Simulation summary

Crystal & Space group & System & measured & Functional & Remark & Result \\
\hline
ordered Cd$_{0.125}$Zn$_{0.875}$S & Pm & In incorporated on the Zn sublattice (site 4 of 7), 1 out of 14 & - & PBEsol & - & ΔE$_{sub}$ 1.80 eV \\
MnPd$_{2}$In(110) surface & Fm$\bar{3}$m & slab thickness = 4.5 Å & - & PBEsol+DMFT & - & largest persistent d-electron local moment in the paramagnet 4.145 μ_B; largest instantaneous d-shell moment m$_{inst}$ 4.204 μ_B \\
W$_{2}$Fe$_{3}$Si & P6$_{3}$/mmc & - & - & PBEsol+DMFT & - & calculated band gap E$_{g}$ 0.00 eV \\
MgCdSTe & R3m & Ag substituting for Cd (next to 1 S and 3 Te), 1 in 8 & - & HSE06 & doubtful & calculated largest energy gap near the Fermi level 1.013 eV; cell spin magnetic moment 0.000 μ_B; maximum spin magnetic moment on a single atom 0.000 μ_B \\
barium hexafluoroplumbate (BaPbF$_{6}$) & R$\bar{3}$ & (11$\bar{2}$0) facet, slab thickness = 11.1 Å & - & r²SCAN & - & mean nearest-neighbour distance 2.166 angstrom; vertical distance between the film's topmost and bottommost nuclei 10.44 angstrom; min. internuclear distance 2.064 angstrom \\
RbKAg$_{2}$Te$_{2}$(11$\bar{2}$0) surface & P$\bar{3}$m1 & slab thickness = 7.1 Å & - & WC & - & calculated E$_{g}$^dir 1.478 eV \\
NiZn$_{2}$Al$_{6}$ & P$\bar{6}$2m & - & - & MACE-MPA-0 (machine-learned potential) & - & elastic modulus C$_{44}$ 29.96 GPa; Hill-averaged Poisson ratio 0.352; polycrystalline P-wave velocity 5.116 km s⁻¹; isotropic aggregate V$_{S}$ 2.447 km s⁻¹; Debye temperature from elastic constants 330.3 K \\
Co$_{2}$Pd$_{2}$Ni$_{5}$ & C2/m & - & - & SevenNet-0 (machine-learned potential) & - & Debye temperature from elastic constants 373.2 K \\
Sr5AgZn4 & P4/mmm & - & - & r²SCAN & - & DOS within ~0.2 eV of E$_{F}$ 0.693 states/eV per atom \\
Sc$_{6}$Zr$_{2}$O & C2/m & - & - & r²SCAN & - & enthalpy of formation -0.68 eV per atom \\
AcLaS$_{4}$ & - & (010) surface slab, about 8 Å thick, orientation given in the ordered crystal's axes, with scandium in place of the outermost actinium & - & SOGGA & - & calculated band gap E$_{g}$ 1.03 eV \\
BaMn$_{2}$PAs(100) surface & I4mm & slab thickness = 7.6 Å & - & PBEsol+DMFT & - & largest persistent d-electron local moment in the paramagnet 3.103 μ_B; largest instantaneous d-shell moment m$_{inst}$ 3.333 μ_B \\
Au$_{2}$AsPO$_{8}$ & P$\bar{4}$ & - & - & MACE-MPA-0 (machine-learned potential) & - & isotropic aggregate V$_{S}$ 2.239 km s⁻¹; Debye temperature from elastic constants 304.8 K \\
YRuSi(100) surface & P4/nmm & slab thickness = 6.2 Å & - & PBEsol & - & DOS within ~0.2 eV of E$_{F}$ 0.741 states/eV per atom \\
Nb6PtGa & I4/mmm & (100) surface, 11.9 Å film & - & r²SCAN & - & vacuum work function 4.61 eV \\
SrNi$_{4}$P$_{2}$ & P4$_{2}$/mnm & - & - & PBEsol+DMFT & - & largest persistent d-electron local moment in the paramagnet 0.106 μ_B; largest instantaneous d-shell moment m$_{inst}$ 1.001 μ_B; mass enhancement m*/m 1.445 \\
ZrNb$_{3}$N$_{4}$ & P$\bar{6}$m2 & neutral N monovacancy (next to 6 Nb), pure-element reservoirs, 32-atom supercell & - & r²SCAN & - & formation enthalpy 3.33 eV \\
Ir3B2 & Fdd2 & (010) surface, 9.0 Å film & - & PBEsol & - & calculated band gap E$_{g}$ 0.00 eV \\
Ga$_{3}$AlN$_{3}$As & Cm & In incorporated on the Al sublattice (site 1 of 2), 1 out of 4 & - & BEEF-vdW & - & DOS within ~0.4 eV of E$_{F}$ 0.045 states/eV per atom \\
HfTi2C2N & P3m1 & (11-20) surface, 9.3 Å film & - & r²SCAN & - & vacuum work function 3.47 eV \\
ZnInF$_{5}$ & C2/c & neutral F monovacancy (site 2 of 3), pure-element reservoirs, 28-atom supercell & - & r²SCAN+D3(BJ) & - & formation enthalpy 5.45 eV \\
chalcopyrite silver aluminium telluride & - & Ni incorporated on the Ag sublattice, 1 out of 8 & undoped AgAlTe2 (I-42d): band gap 2.27 eV (300 K, room-temperature measurement quoted from Tell et al.) & HSE06 & - & calculated largest energy gap near the Fermi level 2.095 eV; calculated gap between the highest occupied and lowest unoccupied levels 2.095 eV; cell spin magnetic moment 1 μ_B; maximum spin magnetic moment on a single atom 0.953 μ_B \\
Ca$_{3}$MgB$_{16}$ & Pm & - & - & MACE-MPA-0 (machine-learned potential) & - & enthalpy of formation -0.19 eV per atom \\
MnGa4 & R-3m & Si substituting for Ga, 1 in 24 & - & HSE06 & - & DOS within ~0.4 eV of E$_{F}$ 0.239 states/eV per atom; cell spin magnetic moment 0.000 μ_B; maximum spin magnetic moment on a single atom 2.962 μ_B \\